DFT results

formula & space group & case & functional & result & measured \\
\hline
Ca(N3)2 & Fddd & gap: own, wavelength: 589, thickness: 500 & r2SCAN meta-GGA & 589 nm birefringence 0.858; Abbe coefficient 17.0 & - \\
Zr3O3N2 & Cmcm & - & an independent-particle absorption spectrum (r²SCAN, shifted to HSE06's gap) & 589 nm birefringence 0.189; real refractive index (589 nm) 2.32; calculated optical absorption edge minus bandgap 0.14 eV & - \\
α-gallium oxide & - & - & an independent-particle absorption spectrum (r²SCAN, shifted to HSE06's gap) & 589 nm birefringence 0.028; real refractive index (589 nm) 1.94; calculated optical absorption edge minus bandgap 0.25 eV & Ga2O3 (R-3c): refractive index 2.01 (film, 269 nm, at 633 nm, spectroscopic ellipsometry) \\
Hg3Ta2O2F8 & P1 & - & an independent-particle absorption spectrum (r²SCAN+rVV10, shifted to HSE06's gap) & 589 nm birefringence 1.728; real refractive index (589 nm) 2.56; calculated optical absorption edge minus bandgap 0.03 eV & - \\
K$_{4}$TaSe$_{4}$F & P$\bar{4}$3m & - & an independent-particle absorption spectrum (r²SCAN, shifted to HSE06's gap) & 589 nm birefringence 0.000; real refractive index (589 nm) 2.07; calculated optical absorption edge minus bandgap 0.13 eV & - \\
Na$_{4}$P$_{2}$Se$_{6}$ & Cmce & - & an independent-particle absorption spectrum (r²SCAN+rVV10, shifted to HSE06's gap) & 589 nm birefringence 0.167; real refractive index (589 nm) 2.43; calculated optical absorption edge minus bandgap 0.20 eV & - \\
BaSr$_{2}$GeBr$_{2}$ & P$\bar{3}$m1 & - & an independent-particle absorption spectrum (r²SCAN+rVV10, shifted to HSE06's gap) & 589 nm birefringence 0.152; real refractive index (589 nm) 3.00; calculated optical absorption edge minus bandgap 0.16 eV & - \\
Ga4SeS3 & P3m1 & - & an independent-particle absorption spectrum (r²SCAN+rVV10, shifted to HSE06's gap) & 589 nm birefringence 0.046; real refractive index (589 nm) 2.70; calculated optical absorption edge minus bandgap 0.25 eV & - \\
rhombohedral barium titanate & - & - & an independent-particle absorption spectrum (r²SCAN, shifted to HSE06's gap) & 589 nm birefringence 0.085; real refractive index (589 nm) 2.28; calculated optical absorption edge minus bandgap 0.37 eV & BaTiO3 (P4mm): refractive index 2.39 (single crystal, wavelength not explicitly stated); BaTiO3 (phase not stated): size of the birefringence 0.061 (single crystal, at 546 nm, melt-grown, ferroelectric phase) \\
CuGa$_{5}$Ti$_{2}$O$_{12}$ & Pbam & - & an independent-particle absorption spectrum (r²SCAN, shifted to HSE06's gap) & 589 nm birefringence 0.138; real refractive index (589 nm) 2.14; calculated optical absorption edge minus bandgap 0.78 eV & - \\
W$_{4}$P$_{4}$Se$_{5}$S$_{6}$ & P3 & - & an independent-particle absorption spectrum (r²SCAN+rVV10, shifted to HSE06's gap) & 589 nm birefringence 0.696; real refractive index (589 nm) 3.33; calculated optical absorption edge minus bandgap 0.20 eV & - \\
KWSbO$_{6}$ & Imma & - & an independent-particle absorption spectrum (r²SCAN, shifted to HSE06's gap) & 589 nm birefringence 0.077; real refractive index (589 nm) 2.04; calculated optical absorption edge minus bandgap 0.11 eV & - \\
BaHf$_{2}$SnO$_{6}$ & R3m & - & an independent-particle absorption spectrum (r²SCAN, shifted to HSE06's gap) & 589 nm birefringence 0.053; real refractive index (589 nm) 2.21; calculated optical absorption edge minus bandgap 0.20 eV & - \\
TaI2Cl2 & Immm & - & an independent-particle absorption spectrum (r²SCAN+rVV10, shifted to HSE06's gap) & 589 nm birefringence 0.315; real refractive index (589 nm) 2.63; calculated optical absorption edge minus bandgap 0.61 eV & - \\
CdAs$_{2}$O$_{6}$ (cadmium metaarsenate) & P$\bar{3}$1m & - & an independent-particle absorption spectrum (r²SCAN, shifted to HSE06's gap) & 589 nm birefringence 0.053; real refractive index (589 nm) 1.93; calculated optical absorption edge minus bandgap 0.49 eV & - \\
LiSr$_{2}$NCl$_{2}$ & P$\bar{3}$m1 & - & an independent-particle absorption spectrum (r²SCAN, shifted to HSE06's gap) & 589 nm birefringence 0.008; real refractive index (589 nm) 2.02; calculated optical absorption edge minus bandgap 0.01 eV & - \\